When a (11-20)-oriented surface of MgLaPd4In2 (space group R-3m, No. 166) (d_slab = 4.5 Å) is calculated with hybrid DFT (HSE06), the mean density of states in a window of roughly ±0.2 eV centred on EF is 0.390 states/eV per atom.
We ran MS0 on neutral He_i in Ag9In2Ga (space group P4/mmm, No. 123) (24-atom supercell, elemental reference states) (remark: doubtful: it includes the strain energy of another functional's geometry) and found that its formation enthalpy is 2.8 eV.
We ran hybrid DFT (HSE06) on a (10-10)-oriented surface of RhNi2Te6 (space group P-31m, No. 162) (d_slab = 17.5 Å) and found that its theoretical energy gap is 0.0 eV.
When a (0 1 0)-oriented surface of MgZnSe2 (space group Pmc2_1, No. 26) (d_slab = 7.1 Å) is calculated with r2SCAN+D3(BJ)+SOC (remark: doubtful: it includes the strain energy of another functional's geometry), the E_surf is 0.6 J m-2.
We ran DFT (r2SCAN) on neutral Ru_Al (next to 4 Al, 2 Ru and 8 Ti) in Ti4TaRu3Al2 (space group P4mm, No. 99) (40-atom supercell, elemental reference states) and found that its formation enthalpy is -1.1 eV.
We ran DFT (LDA) on Ti4NiPt (space group P4/mmm, No. 123) and found that its mean density of states in a window of roughly ±0.4 eV centred on EF is 0.867 states/eV per atom.
We ran DFT (PBEsol) on Ti2NbSb (space group P4/mmm, No. 123) and found that its elastic Debye temperature θD is 402.1 K.
When neutral V_Cu (4-fold site) in La2Cu3Ga4Ge (space group P-4m2, No. 115) (simulation box of 40 atoms) is calculated with DFT (LDA), the mean density of states in a window of roughly ±0.4 eV centred on EF is 0.409 states/eV per atom.
When neutral Zn_Hg (site 2 of 2) in Cd3Hg2Zn3S8 (space group P3m1, No. 156) (48-atom supercell, elemental reference states) is calculated with BEEF-vdW (remark: doubtful: it includes the strain energy of another functional's geometry), the formation enthalpy is -2.2 eV.
When Sr3SiO5 (space group P4/ncc, No. 130) is calculated with DFT (LDA), the theoretical max. energy gap near EF is 3.757 eV and the theoretical energy gap between occupied and unoccupied states is 3.757 eV.
When a (1 0 1)-oriented surface of Zr2Ge (space group I4/mcm, No. 140) (d_slab = 4.2 Å) is calculated with DFT (r2SCAN), the mean density of states in a window of roughly ±0.2 eV centred on EF is 1.007 states/eV per atom.
We ran DFT (PBEsol) on a (11-20)-oriented surface of Fe2CoNi (space group R3m, No. 160) (d_slab = 6.2 Å) (remark: doubtful: the cells may differ in a second way, such as a distortion that only some of them made, so their differences needn't come from the stated change) and found that its E_surf is 2.7 J m-2.
We ran hybrid DFT (HSE06) on neutral V_O (site 3 of 5) in Lu2AlNbO7 (space group Cm, No. 8) (simulation box of 33 atoms) and found that its theoretical max. energy gap near EF is 3.019 eV and its theoretical energy gap between occupied and unoccupied states is 3.019 eV.
We ran DFT (r2SCAN) on K2PtI6 (space group P4/mnc) and found that its theoretical max. energy gap near EF is 1.052 eV and its theoretical energy gap between occupied and unoccupied states is 1.052 eV. Experiment gives it an optical gap of 1.36 eV (powder).
When neutral V_Mo (site 4 of 4) in Mo4S7Te (space group Cm, No. 8) (simulation box of 24 atoms) is calculated with HSE06+D3(BJ), the theoretical max. energy gap near EF is 0.384 eV and the theoretical energy gap between occupied and unoccupied states is 0.384 eV.
We ran DFT (r2SCAN) on YScO4 (space group Cm, No. 8) and found that its unit cell dimension a is 6.687 Å, its unit-cell edge length b is 3.558 Å, its cell length c is 5.945 Å and its interaxial angle β in the conventional cell is 96.06 deg.